Computed values

* TaIrTe4, Nb substituting for Ta in a sheet, 16.7% Nb: HSE06 (remark: doubtful: the step to a band edge, which was taken from another method's bands, may not hold here) calculated largest energy gap near the Fermi level 0.206 eV
* Al2 N4 Nb1 O2 Ta1 [#1], neutral v_{N} defect (site 4 of 4), 30-atom simulation cell: HSE06+D3(BJ) (remark: doubtful) calculated largest energy gap near the Fermi level 1.518 eV
* Se2 Si1 [#15], S_{Se} defect, sublattice concentration 1/24: r2SCAN+D3(BJ) calculated largest energy gap near the Fermi level 2.082 eV, calculated ε(lowest unoccupied) − ε(highest occupied) 2.082 eV [experiment: undoped Se2 Si1 (phase not stated): band gap 2.4 eV]
* S2 Sn1, isolated sheet: PBEsol calculated largest energy gap near the Fermi level 1.529 eV, calculated ε(lowest unoccupied) − ε(highest occupied) 1.529 eV
* Al2 Ga1 Sb3 [#156]: r²SCAN calculated largest energy gap near the Fermi level 0.724 eV, calculated ε(lowest unoccupied) − ε(highest occupied) 0.724 eV
* Ge2 N4 Sn1 [#11], Sb_{Ge} defect (site 1 of 2), sublattice concentration 1/12: r²SCAN calculated largest energy gap near the Fermi level 1.304 eV, calculated ε(lowest unoccupied) − ε(highest occupied) 0.000 eV
* GeSi2N4 [P21/m], neutral Si vacancy (site 2 of 2), 28-atom cell: HSE06 calculated largest energy gap near the Fermi level 2.658 eV, calculated ε(lowest unoccupied) − ε(highest occupied) 0.000 eV, highest spin moment of any atom 0.715 μ_B
* Al2 Ga3 In3 N8 [#8], neutral v_{In} defect (site 3 of 3), 32-atom simulation cell: HSE06 (remark: doubtful) calculated largest energy gap near the Fermi level 1.137 eV
* α-Ge3N4: PBE calculated largest energy gap near the Fermi level 1.871 eV, calculated ε(lowest unoccupied) − ε(highest occupied) 1.871 eV
* zincblende SiC: LDA calculated largest energy gap near the Fermi level 1.315 eV, calculated ε(lowest unoccupied) − ε(highest occupied) 1.315 eV [experiment: band gap 2.3 eV]
* Cd1 Mg2 O4 Sn1 [#6], Ag_{Mg} defect (site 1 of 2), sublattice concentration 1/8: vdW-DF-cx (remark: doubtful) calculated largest energy gap near the Fermi level 0.548 eV
* NbS2Cl2 [C2/m], neutral Nb interstitial, 30-atom cell: LDA calculated largest energy gap near the Fermi level 0.529 eV, calculated ε(lowest unoccupied) − ε(highest occupied) 0.000 eV [experiment: undoped NbS2Cl2 (C2/m): band gap 1.89 eV (single crystal, 298 K, indirect, optical absorption)]
* alpha-Mn3O4, Cd_{Mn} defect (site 1 of 2), sublattice concentration 1/12: r²SCAN (remark: not the ground state) calculated largest energy gap near the Fermi level 0.656 eV, calculated ε(lowest unoccupied) − ε(highest occupied) 0.656 eV
* tungstenite (WS2) [#194], with +3% equibiaxial strain applied parallel to (0001): GFN1-xTB (tight binding) calculated largest energy gap near the Fermi level 1.518 eV, calculated ε(lowest unoccupied) − ε(highest occupied) 1.518 eV [experiment: unstrained WS2 (P63/mmc): band gap 1.4 eV (bulk, indirect)]
* Co1 Si1 V1 [#216], Ti_{V} defect, dopant: Ti, 12.5%: LDA calculated largest energy gap near the Fermi level 0.480 eV, calculated ε(lowest unoccupied) − ε(highest occupied) 0.000 eV
* Mg2Zn3O5 [I-4m2]: PBE+D3 calculated largest energy gap near the Fermi level 1.608 eV, calculated ε(lowest unoccupied) − ε(highest occupied) 1.608 eV [experiment: Zn0.6Mg0.4O (alloy, wurtzite, P63mc): optical gap 4.35 eV (film, 298 K, approximate, excitonic absorption edge, barrier layers, optical transmittance)]
* Ga4 In2 S5 Se1, Cd_{Ga} defect (site 1 of 4) in a sheet, sublattice concentration 1/12: HSE03 calculated largest energy gap near the Fermi level 1.443 eV, calculated ε(lowest unoccupied) − ε(highest occupied) 0.763 eV, net spin magnetisation per cell 1 μ_B, highest spin moment of any atom 0.183 μ_B
* α-Si3N4, C_{N} defect (site 4 of 4), sublattice concentration 1/16: PBEsol calculated largest energy gap near the Fermi level 3.175 eV, calculated ε(lowest unoccupied) − ε(highest occupied) 0.951 eV [experiment: undoped Si3N4 (P31c): optical gap 5.6 eV (powder, diffuse reflectance edge)]
* Ge2 Sc2 Te5 [#164]: r²SCAN calculated largest energy gap near the Fermi level 0.711 eV, calculated ε(lowest unoccupied) − ε(highest occupied) 0.711 eV
* Sc4AlN5 [Immm]: PBE calculated largest energy gap near the Fermi level 0.243 eV, calculated ε(lowest unoccupied) − ε(highest occupied) 0.243 eV
* Ge1 O6 Si2 [#5], H_{O} defect (site 2 of 3), dopant: H, 16.7%: r²SCAN calculated largest energy gap near the Fermi level 3.457 eV, calculated ε(lowest unoccupied) − ε(highest occupied) 1.253 eV
* Ga1 In1 O6 Sc2 [#146], neutral Ga_{In} defect, 40-atom simulation cell: optB86b-vdW calculated largest energy gap near the Fermi level 3.034 eV, calculated ε(lowest unoccupied) − ε(highest occupied) 3.034 eV
* O6 Pb2 Sc1 Ta1 [#25], Sn_{Pb} defect, sublattice concentration 1/8: PBEsol calculated largest energy gap near the Fermi level 2.276 eV, calculated ε(lowest unoccupied) − ε(highest occupied) 2.276 eV
* CrSiTe3, sheet: HSEsol calculated largest energy gap near the Fermi level 1.089 eV, calculated ε(lowest unoccupied) − ε(highest occupied) 1.089 eV, highest spin moment of any atom 3.452 μ_B
* Sc2InAlN4 [P3m1]: PBEsol calculated largest energy gap near the Fermi level 1.718 eV, calculated ε(lowest unoccupied) − ε(highest occupied) 1.718 eV
* Ge3 N8 Sn3 [#174]: PBE0 calculated largest energy gap near the Fermi level 2.520 eV, calculated ε(lowest unoccupied) − ε(highest occupied) 2.520 eV
* Al1 As1 In1 P1 [#156]: HSE06+D3(BJ) calculated largest energy gap near the Fermi level 1.511 eV, calculated ε(lowest unoccupied) − ε(highest occupied) 1.511 eV
* Cs3 F1 Te1 [#221]: r²SCAN calculated largest energy gap near the Fermi level 2.680 eV, calculated ε(lowest unoccupied) − ε(highest occupied) 2.680 eV
* Zr3Si3N8 [R3]: LDA calculated largest energy gap near the Fermi level 2.360 eV, calculated ε(lowest unoccupied) − ε(highest occupied) 2.360 eV
* Cd1 Mg1 S4 Zn2 [#156]: PBEsol calculated largest energy gap near the Fermi level 1.599 eV, calculated ε(lowest unoccupied) − ε(highest occupied) 1.599 eV
* In1 N5 Sc2 Y2 [#12], neutral Sc_{Y} defect, 30-atom simulation cell: PBE0 calculated largest energy gap near the Fermi level 2.471 eV, calculated ε(lowest unoccupied) − ε(highest occupied) 2.471 eV
* S1 Se1 Te2 W2 [#156]: optB88-vdW calculated largest energy gap near the Fermi level 0.552 eV, calculated ε(lowest unoccupied) − ε(highest occupied) 0.552 eV